First-principles data

rhombohedral H3NTi4 (space group R-3m) by DFT (r2SCAN) -> V/N 9 Å³/atom
monoclinic C2N2S2 (space group C2) by r2SCAN+D4 -> computed VBM–CBM gap 2.3 eV
chalcopyrite As2BeSi by hybrid DFT (HSE06) -> magnetization M 0.0 μ_B/atom
tetragonal InO6Os2 (space group P4_2/mnm) by DFT (r2SCAN) -> ΔH_f -1.3 eV per atom
monoclinic C2CeNi (space group Cc) by DFT (r2SCAN) -> magnetization M 0.3 μ_B/atom
Cs2Al2Sb2O7 (space group P-3m1) by hybrid DFT (HSE06) -> computed minimum direct band gap 4.82 eV
orthorhombic GeLaSc (space group Pnma) by DFT (r2SCAN) -> calculated density 5.49 g/cc, energy relative to competing phases 16 meV/atom, energy of cohesion 4.76 eV per atom, total density of states (TDOS) at E_F 0.41 per eV per atom
monoclinic CoSi2Zr2 (space group C2/m) by DFT (r2SCAN) -> V/N 16 Å³/atom
orthorhombic F5Na2Ni (space group Immm) by r2SCAN+U -> magnetization M 0.0 μ_B/atom
cubic CoF6K2Mg (space group Fm-3m) by DFT (r2SCAN) -> V/N 13 Å³/atom
ZrNi3Au2 (space group P63mc), no spin by DFT (r2SCAN) -> ΔH_f -0.3 eV per atom
MnRuOCl4 (space group C2/c) by r2SCAN+U -> ΔH_f -1.1 eV per atom
GdFeO3-type BiO3Rh by r2SCAN+rVV10 -> computed VBM–CBM gap 0.7 eV [measured: band gap 1.3 eV (powder, diffuse reflectance)]
hexagonal AlMnPt (space group P6_3/mmc) by DFT (r2SCAN) -> ΔH_f -0.8 eV per atom
CaSnO3 (space group Pnma) by DFT-PBE -> ΔH_f -2.2 eV per atom
Na4SiSe4 (space group P42/nmc) by r2SCAN+rVV10 -> ΔH_f -1.1 eV per atom
tetragonal As2BTl (space group I-42d) by DFT (r2SCAN) -> ΔH_f 0.2 eV per atom
rhombohedral GeSb2Te4 by vdW-DF3-opt2 -> V/N 31 Å³/atom
orthorhombic Al5CeMg3 (space group Imma) by DFT-PBE -> computed VBM–CBM gap 0.0 eV
monoclinic CoCrLa2O6 (space group P2_1/c) by DFT-PBE -> ΔH_f -2.5 eV per atom
trigonal CaMgN2Zn (space group P3m1) by DFT (r2SCAN) -> calculated density 4.16 g/cc, energy relative to competing phases -8 meV/atom, energy of cohesion 3.76 eV per atom
tetragonal BaHf2O7Sr2 (space group I4/mmm) by r2SCANh -> computed VBM–CBM gap 5.0 eV
orthorhombic CaO4Ti2 (space group Cmcm), ISPIN = 1 by r2SCAN+U -> V/N 11 Å³/atom [measured: CaO4Ti2 (Cmcm): volume 10.87 Å³/atom (diffraction)]
tetragonal AgGdSb2 (space group P4/nmm) by DFT (r2SCAN) -> ΔH_f -0.7 eV per atom
rhombohedral Li2Mn3NiO8 (space group R-3m) by DFT-PBE -> V/N 10 Å³/atom
tetragonal Na2Sr(OH)2S·6H2O (space group P4mm), gap: HSE06, wavelength: 589, thickness: 500 by r2SCAN+rVV10 with independent particles and HSE06's gap -> difference in optical absorption threshold between polarizations 0.69 eV, absorption coefficient at 589 nm 0.00 per μm, IPA optical dielectric constant 2.68, Abbe number 35.5
tetragonal Br3Ca2GdSi (space group P4/mmm) by DFT (r2SCAN) -> V/N 30 Å³/atom
Ba2AgO2Cl (space group P-6m2) by r2SCAN+rVV10 -> V/N 26 Å³/atom
orthorhombic F2OPbZn (space group Cmcm) by r2SCAN+rVV10 -> calculated density 7.93 g/cc, energy relative to competing phases 95 meV/atom, energy of cohesion 4.01 eV per atom
cubic LiRuSbZr (space group F-43m) by DFT-PBE -> ΔH_f -0.6 eV per atom
orthorhombic B2OTi2Zr (space group Cmmm) by DFT-PBE -> magnetization M 0.0 μ_B/atom
hexagonal P2TiW (space group P6_3/mmc) by DFT (r2SCAN) -> shear modulus 120.4 GPa, Young's modulus E 298 GPa